BiSbS$_3$ (Pnma, no. 62) by an optimally tuned hybrid with spin-orbit coupling → theoretical E$_g$ 1.58 eV
ZnMgS$_2$ (Pna2$_1$, no. 33), neutral Zn vacancy defect by r2SCAN+rVV10 → M$_{tot}$(with vacancy) − M$_{tot}$(pristine) 0.00 μB
LaNiGa (P21/c) by DFT-r2SCAN → net spin moment 0.00 μ_B/atom
V(310) surface (Im-3m, no. 229) by DFT-r2SCAN → workfunction 3.85 eV; vs expt.: V (Im-3m): work function 4.44 eV (contact potential)
Ni$_7$CoSi$_8$ (P-1, no. 2) by DFT-PBEsol → theoretical E$_g$ 0.00 eV
RuHfGe(11-21) surface (P-62m, no. 189) by DFT-r2SCAN → surface energy γ 1.82 J m⁻²
Ca7Sb3O2 (I4/mmm) by DFT-r2SCAN → net spin moment 0.00 μ_B/atom
ZnBeSi$_2$As$_4$ (I-4, no. 82), Bi dopant on a Si site by r2SCAN, against HSE06's band edges → donor level below the CBM 0.99 eV, acceptor level above the VBM 1.29 eV, depth ΔE of the deepest defect level from the closer of E$_c$ and E$_v$ 0.77 eV
SiO$_2$ (Cm, no. 8), start: r²SCAN by G₀W₀@r2SCAN → minimum direct G0W0 band gap (r2SCAN starting point) 9.81 eV, difference between the direct and fundamental band gaps (G0W0 from r2SCAN) 0.00 eV; vs expt.: SiO2 (P42/mnm): optical gap 8.75 eV (single crystal, 290 K, optical absorption threshold)
AlFe$_4$Ge(31-2) surface (C2/m, no. 12) by DFT-r2SCAN → O adsorption energy (r2SCAN) -1.02 eV, C adsorption energy (r2SCAN) 2.67 eV, r2SCAN adsorption energy of C relative to that of O 3.685 eV
Be26SbSe27 (F-43m) by DFT-r2SCAN → atomic volume 17.8 Å³ per atom
c-BP by DFT-HSE06 → net spin moment 0.00 μ_B/atom
Ag$_3$Ti (P4/nmm, no. 129) by DFT-PBEsol → E$_{form}$ -0.04 eV per atom
Ruddlesden-Popper Ba2ZrO4 (I4/mmm) by DFT-r2SCAN → particle elongation (Gibbs–Wulff construction) 1, equilibrium crystal shape (ECS) flatness 1.442, relative area of the most exposed facet family in the Wulff construction 40 %, Wulff-averaged surface energy 0.83 J m⁻², formation energy of a 5 nm nanoparticle -3.259 eV per atom, Wulff crystal sphericity 0.87
Cu$_{17}$Sc$_2$ (R-3m, no. 166) by DFT-r2SCAN → G 46 GPa, Young's modulus (Y) 125 GPa
Ba$_2$N (R-3m, no. 166) by r2SCAN+rVV10 → E$_{form}$ -0.64 eV per atom
K2SrZn2O4 (C2/m) by DFT-r2SCAN → density 3.95 g/cm3, formation energy ΔE$_{cp}$ relative to the most competing phases 9 meV per atom, atomization energy per atom 3.83 eV per atom
Tl$_2$S (R-3m, no. 166), no spin by r2SCAN+rVV10 → atomic volume 30.0 Å³ per atom; vs expt.: Tl2S (R3): volume 28.91 Å³/atom (diffraction)
SnGa$_2$O$_4$(010) surface (Ama2, no. 40) by DFT-r2SCAN → surface energy γ 0.76 J m⁻²
MoBa$_2$O$_5$ (Pnma, no. 62) by DFT-HSE06 → theoretical min. direct gap 3.52 eV
Ba$_2$O$_2$F$_2$ (C2/m, no. 12) by r2SCAN+rVV10 → bulk elastic modulus 71 GPa
Hf2Ni6Pt (C2/m), (111) surface, no spin by DFT-r2SCAN → surface energy γ 2.40 J m⁻²
W$_{17}$IrZn$_{18}$N$_{36}$ (P1, no. 1) by DFT-r2SCAN → density 11.66 g/cm3, formation energy ΔE$_{cp}$ relative to the most competing phases 127 meV per atom, atomization energy per atom 5.08 eV per atom
MnNa$_2$O$_3$ (C2/m, no. 12) by DFT-HSE06 → theoretical min. direct gap 3.95 eV
Ag(SeO3)Cl (P-1) by r2SCAN+rVV10 → density 4.41 g/cm3, formation energy ΔE$_{cp}$ relative to the most competing phases 80 meV per atom, atomization energy per atom 3.15 eV per atom
Ge$_2$Sb$_2$Se$_5$ (P-3m1, no. 164) by HSE06+D3 → E$_{form}$ -0.24 eV per atom
Li2Sc3Pt3 (P63/mcm) by DFT-r2SCAN → G 24 GPa, Young's modulus (Y) 67 GPa
Al$_{15}$FeGe$_{16}$O$_{48}$ (P312, no. 149) by DFT-r2SCAN → E$_{form}$ -2.40 eV per atom
LaCuTeS (P21/c) by DFT-HSE06 → theoretical min. direct gap 1.05 eV, bandgap calculated with spin–orbit coupling (SOC) 0.85 eV
NbCrBa$_2$O$_6$ (P6$_3$/mmc, no. 194) by DFT-r2SCAN → maximum on-site magnetic moment 2.27 μB, spontaneous magnetization 0.00 T, energy change from FM to the most stable non-FM ordering -81 meV per magnetic atom
ZnNa$_2$O$_2$ (P2$_1$/c, no. 14) by DFT-HSE06 → theoretical E$_g$ 3.12 eV
PtTe$_5$ (P2/m, no. 10) by r2SCAN+rVV10 → atomic volume 29.1 Å³ per atom